| compound | symmetry | case | theory | remark | result | experimental value |
|---|---|---|---|---|---|---|
| BaCdC2O6 | R-3m | on the lattice of BaMgC2O6 | GGA-PBEsol | - | elastic tensor component C33 144.0 GPa; elastic tensor component C44 13.69 GPa; ν_VRH 0.417; longitudinal sound speed in the polycrystalline material 5.654 km/s; speed of sound (shear waves, polycrystal) 2.138 km/s; θD from elastic constants 315.4 K | - |
| rorisite (CaClF) | - | - | AM05 | - | mean atomic volume 17.1 Å³/atom | volume = 17.23 Å³/atom (diffraction) |
| Ge₂Ta | P6₂22 | - | r2SCAN+rVV10 | doubtful: it includes the strain energy of another functional's geometry | ΔE relative to the MoSi₂-type structure -52.63 meV per atom | - |
| IrNb₃ | Pm3̄n | - | PET-OMat-S (machine-learned potential) | - | E_f -0.44 eV atom⁻¹ | - |